DFT results

Crystal  Symmetry  Theory  Result  measured
matlockite-type SrFBr  P4/nmm  r2SCAN  lattice constant a 4.225 Å; lattice constant c 7.387 Å; density 4.698 g/cm³; mean distance to the nearest neighbour 2.752 Å; shortest distance between two atoms 2.514 Å  a = 4.218, c = 7.337 Å
YScInN3  C2/m  r2SCAN  lattice constant a 11.08 Å; lattice constant b 3.340 Å; lattice constant c 9.323 Å; β of the conventional cell 115.5 °  -
monoclinic iron nickel boride FeNi3B4  Pm  PBEsol  lattice constant a 3.906 Å; lattice constant b 2.964 Å; lattice constant c 5.660 Å  -
wurtzite ZnSe  P63mc  PBE  lattice constant a 4.044 Å; lattice constant c 6.641 Å  a = 3.98, c = 6.53 Å (wurtzite)